First-principles data

When ordered In0.5Ga0.5As (P-4m2) (on the lattice of InGaSb2) is calculated with RPBE, the computed bandgap is 0.00 eV. Experiment gives In0.5Ga0.5As (alloy, F-43m) a band gap of 0.72 eV (polycrystal, 300 K, direct, n = 5e16 to 2.5e18 cm-3, photoconductivity).

When ordered ScIn0.5Al0.5O3 (P-6m2) is calculated with SevenNet-0 (machine-learned potential), the average volume per atom is 12.0 Å³/atom.

We ran optB88-vdW on SnZr2WSe8 (P3m1) and found that its formation enthalpy is -0.81 eV/atom.

When Sr2BiTaO6 (Pmm2) is calculated with DFT (r2SCAN) (remark: doubtful), the CBM effective mass is 2.15 m₀.

When SnGe7 (R3) (+2.4% biaxial strain in the (0001) plane) is calculated with GFN1-xTB (tight binding), the computed bandgap is 0.00 eV. Measurements on SnGe7 (alloy, Fd-3m) find a band gap of 0.44 eV (film, 295 K, micro-photoluminescence peak of the direct band-edge emission).

We ran SCAN on BeGeCTe (I212121) (-2.4% uniaxial strain along [100]) and found that its computed bandgap is 0.00 eV.

When ordered Mg0.5Cd0.25Zn0.25O (P4/mmm) is calculated with SevenNet-l3i5 (machine-learned potential), the stiffness matrix element C44 is 73.10 GPa, the Poisson's ratio (Hill) is 0.312, the polycrystalline P-wave velocity is 6.754 km/s, the S-wave velocity of the polycrystalline material is 3.533 km/s and the Debye characteristic temperature from elastic data is 528.3 K.

When YTe (P-6m2) (+0.75% biaxial strain in the (0001) plane) is calculated with SCAN, the average volume per atom is 29.8 Å³/atom. Experiment gives unstrained YTe (Fm-3m) a volume of 28.30 Å³/atom (diffraction).